According to DFT-PBEsol, cubic Au3AgMg4 [No. 229] has a ρ_calc of 9.546 g/cc, an average nearest-neighbor distance ⟨dNN⟩ of 2.822 Å, a lattice constant a of 6.518 Å, a mean Ag–neighbor distance (8 nearest neighbors) of 2.822 Å and a mean Au–neighbor distance (8 nearest neighbors) of 2.822 Å.
At the DFT-PBEsol level, FeSi-type AlPd shows a ρ_calc of 7.762 g/cc, an average nearest-neighbor distance ⟨dNN⟩ of 2.548 Å, a lattice constant a of 4.851 Å and an average distance from the Pd site to its 7 nearest neighbors of 2.598 Å. Experiment gives AlPd (P213) a = 4.867 Å (FeSi type (B20), high-temperature phase). Experiment gives AlPd (rhombohedral, R-3) a density of 7.75 g/cm³ (298 K, X-ray density, X-ray diffraction).
According to DFT-PBEsol, LiI [Pm-3m] has a ρ_calc of 4.018 g/cc, an average nearest-neighbor distance ⟨dNN⟩ of 3.300 Å, a lattice constant a of 3.810 Å and a minimum pair distance r_min around Li sites of 3.300 Å. When LiI (cubic, Fm-3m) is measured, the density is 4.08 g/cm³.
At the DFT-PBEsol level, tetragonal IrAl2 [No. 123] shows a ρ_calc of 8.078 g/cc, an average nearest-neighbor distance ⟨dNN⟩ of 2.545 Å, a lattice constant a of 4.255 Å, a c-axis lattice parameter of 2.796 Å and an average distance from the Ir site to its 10 nearest neighbors of 2.595 Å.
At the DFT-PBEsol level, Nb3Ag [Pm-3m] shows a ρ_calc of 9.288 g/cc, an average nearest-neighbor distance ⟨dNN⟩ of 2.902 Å, a lattice constant a of 4.104 Å and an average distance from the Nb site to its 12 nearest neighbors of 2.902 Å.
At the DFT-PBEsol level, BiH3 [Pm-3m] shows a ρ_calc of 4.896 g/cc, an average nearest-neighbor distance ⟨dNN⟩ of 2.079 Å, a lattice constant a of 4.158 Å and an average distance from the Bi site to its 6 nearest neighbors of 2.079 Å.
According to DFT-PBEsol, tetragonal PbPd2La [No. 123] has a ρ_calc of 10.81 g/cc, an average nearest-neighbor distance ⟨dNN⟩ of 3.036 Å, a lattice constant a of 4.839 Å, a c-axis lattice parameter of 3.667 Å, a mean Pb–neighbor distance (12 nearest neighbors) of 3.164 Å and a mean Pd–neighbor distance (12 nearest neighbors) of 3.164 Å.
At the DFT-PBEsol level, Na [P63/mmc] shows a ρ_calc of 1.078 g/cc. When it is measured, the density is 1.009 g/cm³ (hcp, 5 K, X-ray).
According to DFT-PBEsol, cubic TiF2 (titanium difluoride) [No. 225] has a ρ_calc of 4.306 g/cc, an average nearest-neighbor distance ⟨dNN⟩ of 2.207 Å, a lattice constant a of 5.098 Å and an average distance from the F site to its 4 nearest neighbors of 2.207 Å. Experiment gives TiF2 (Fm-3m) a = 5.155 Å (diffraction). Experiment gives TiF2 (phase not stated) a density of 3.79 g/cm³ (powder, 298 K).
According to DFT-PBEsol, rhombohedral InBP2 [No. 166] has a ρ_calc of 5.094 g/cc, an average nearest-neighbor distance ⟨dNN⟩ of 2.364 Å, a lattice constant a of 3.093 Å, a c-axis lattice parameter of 22.14 Å and an average distance from the B site to its 6 nearest neighbors of 2.121 Å.
According to DFT-PBEsol, cristobalite-type BAsO4 [I-4] has a ρ_calc of 3.579 g/cc, an average nearest-neighbor distance ⟨dNN⟩ of 1.513 Å, a lattice constant a of 4.518 Å, a c-axis lattice parameter of 6.807 Å and an average distance from the As site to its 4 nearest neighbors of 1.714 Å. As measured, it has a density of 3.64 g/cm³ (tetragonal, 298 K) and a = 4.468, c = 6.81 Å (H0_7).
According to DFT-PBEsol, AgHF2 [R-3m] has a ρ_calc of 4.412 g/cc, an average nearest-neighbor distance ⟨dNN⟩ of 1.470 Å, a lattice constant a of 3.692 Å and an average distance from the Ag site to its 6 nearest neighbors of 2.444 Å.
According to DFT-PBEsol, HfNbB4 [Pmmm] has a ρ_calc of 9.270 g/cc, an average nearest-neighbor distance ⟨dNN⟩ of 2.013 Å, a mean Hf–neighbor distance (12 nearest neighbors) of 2.464 Å and a mean Nb–neighbor distance (12 nearest neighbors) of 2.457 Å.
At the DFT-PBEsol level, hexagonal InLaGe [No. 194] shows a ρ_calc of 7.147 g/cc, an average nearest-neighbor distance ⟨dNN⟩ of 2.874 Å, a lattice constant a of 4.545 Å, a c-axis lattice parameter of 8.479 Å and an average distance from the In site to its 3 nearest neighbors of 2.624 Å.
At the DFT-PBEsol level, K3Ba [Fm-3m] shows a ρ_calc of 1.556 g/cc.
At the DFT-PBEsol level, cubic Ir3Ag [No. 221] shows a ρ_calc of 19.44 g/cc, an average nearest-neighbor distance ⟨dNN⟩ of 2.745 Å, a lattice constant a of 3.882 Å, a mean Ir–neighbor distance (12 nearest neighbors) of 2.745 Å and a mean Ag–neighbor distance (12 nearest neighbors) of 2.745 Å.
At the DFT-PBEsol level, trigonal ordered Cd0.5Zn0.5Te [No. 156] shows a ρ_calc of 5.785 g/cc, an average nearest-neighbor distance ⟨dNN⟩ of 2.682 Å, a lattice constant a of 4.424 Å, a c-axis lattice parameter of 7.332 Å and an average distance from the Zn site to its 4 nearest neighbors of 2.668 Å.
According to DFT-PBEsol, rhombohedral ordered In0.5Al0.5N [No. 160] has a ρ_calc of 5.484 g/cc, an average nearest-neighbor distance ⟨dNN⟩ of 1.951 Å, a lattice constant a of 3.298 Å, a c-axis lattice parameter of 16.37 Å and an average distance from the In site to its 4 nearest neighbors of 2.113 Å.
At the DFT-PBEsol level, rock-salt LaS [Fm-3m] (-0.8% biaxial strain in the (001) plane) shows a ρ_calc of 5.887 g/cc, an average nearest-neighbor distance ⟨dNN⟩ of 2.880 Å, a shortest S–neighbor distance in the first coordination shell of 2.880 Å, a longest S bond length in the first coordination shell of 2.908 Å and a (001) out-of-plane strain of 0.163 %. In the lab, unstrained LaS (cubic, Fm-3m) shows a density of 5.75 g/cm³.
According to DFT-r2SCAN, CaZn2O3 [I4/mmm] has a ρ_calc of 5.397 g/cc, an average nearest-neighbor distance ⟨dNN⟩ of 2.083 Å, a lattice constant a of 3.220 Å, a c-axis lattice parameter of 12.98 Å and an average distance from the Ca site to its 6 nearest neighbors of 2.277 Å.
At the DFT-PBEsol level, hexagonal ordered Zr0.5Hf0.5C [No. 187] shows a ρ_calc of 9.802 g/cc, an average nearest-neighbor distance ⟨dNN⟩ of 2.312 Å, a lattice constant a of 3.334 Å, a c-axis lattice parameter of 5.170 Å and an average distance from the Hf site to its 6 nearest neighbors of 2.304 Å.
According to DFT-PBEsol, cubic PtTiSi [No. 216] has a ρ_calc of 9.038 g/cc, an average nearest-neighbor distance ⟨dNN⟩ of 2.529 Å, a lattice constant a of 5.840 Å and an average distance from the Si site to its 4 nearest neighbors of 2.529 Å.
According to DFT-PBEsol, cubic PtK2 [No. 225] has a ρ_calc of 4.368 g/cc, an average nearest-neighbor distance ⟨dNN⟩ of 3.231 Å, a lattice constant a of 7.462 Å and an average distance from the Pt site to its 8 nearest neighbors of 3.231 Å.
At the DFT-PBEsol level, tetragonal Al3P2Sb [No. 119] shows a ρ_calc of 3.168 g/cc, an average nearest-neighbor distance ⟨dNN⟩ of 2.437 Å, a lattice constant a of 4.034 Å, a c-axis lattice parameter of 17.05 Å and an average distance from the Al site to its 4 nearest neighbors of 2.471 Å.
According to DFT-r2SCAN, trigonal HfTiCP [No. 156] has a ρ_calc of 7.997 g/cc, an average nearest-neighbor distance ⟨dNN⟩ of 2.317 Å, a lattice constant a of 3.305 Å, a c-axis lattice parameter of 5.912 Å and an average distance from the P site to its 6 nearest neighbors of 2.584 Å.
At the DFT-PBEsol level, cubic ordered KI0.25Br0.75 [No. 221] shows a ρ_calc of 2.896 g/cc, an average nearest-neighbor distance ⟨dNN⟩ of 3.347 Å, a lattice constant a of 6.693 Å, a mean I–neighbor distance (6 nearest neighbors) of 3.347 Å and a mean Br–neighbor distance (6 nearest neighbors) of 3.347 Å.
According to DFT-PBEsol, cubic AlMoNbTi [No. 216] has a ρ_calc of 6.841 g/cc, an average nearest-neighbor distance ⟨dNN⟩ of 2.750 Å, a lattice constant a of 6.350 Å and an average distance from the Al site to its 8 nearest neighbors of 2.750 Å. Measurements on AlMoNbTi (bcc, Im-3m) find a density of 6.5 g/cm³.
At the DFT-PBEsol level, trigonal AlPbGeH [No. 156] shows a ρ_calc of 6.980 g/cc, an average nearest-neighbor distance ⟨dNN⟩ of 2.113 Å, a lattice constant a of 4.219 Å, a c-axis lattice parameter of 4.750 Å and an average distance from the Pb site to its 3 nearest neighbors of 2.477 Å.
At the DFT-r2SCAN level, rhombohedral BaSiF6 (barium hexafluorosilicate) [No. 166] shows a ρ_calc of 4.463 g/cc, an average nearest-neighbor distance ⟨dNN⟩ of 1.834 Å, a lattice constant a of 7.183 Å, a c-axis lattice parameter of 6.979 Å and an average distance from the Si site to its 6 nearest neighbors of 1.699 Å. When BaSiF6 (R-3m) is measured, the density is 4.279 g/cm³ (listed as specific gravity) and a = 7.198, c = 7.02 Å (180 K).
According to DFT-PBEsol, tetragonal ordered KI0.5Cl0.5 [No. 123] has a ρ_calc of 2.651 g/cc, an average nearest-neighbor distance ⟨dNN⟩ of 3.352 Å, a mean Cl–neighbor distance (6 nearest neighbors) of 3.352 Å and a mean I–neighbor distance (6 nearest neighbors) of 3.352 Å.
At the DFT-PBEsol level, cubic Rh2P (dirhodium phosphide) [No. 225] shows a ρ_calc of 9.542 g/cc, an average nearest-neighbor distance ⟨dNN⟩ of 2.374 Å, a lattice constant a of 5.483 Å and an average distance from the Rh site to its 4 nearest neighbors of 2.374 Å. In the lab, it shows a density of 9.13 g/cm³ (cubic) and a = 5.51 Å (fluorite type).
According to DFT-PBEsol, rhombohedral TlRbO2 [No. 166] has a ρ_calc of 8.023 g/cc, an average nearest-neighbor distance ⟨dNN⟩ of 2.456 Å, a lattice constant a of 3.484 Å, a c-axis lattice parameter of 19.01 Å and an average distance from the Rb site to its 6 nearest neighbors of 2.828 Å. Experiment gives it a = 3.458, c = 19.14 Å (CsCl2I type).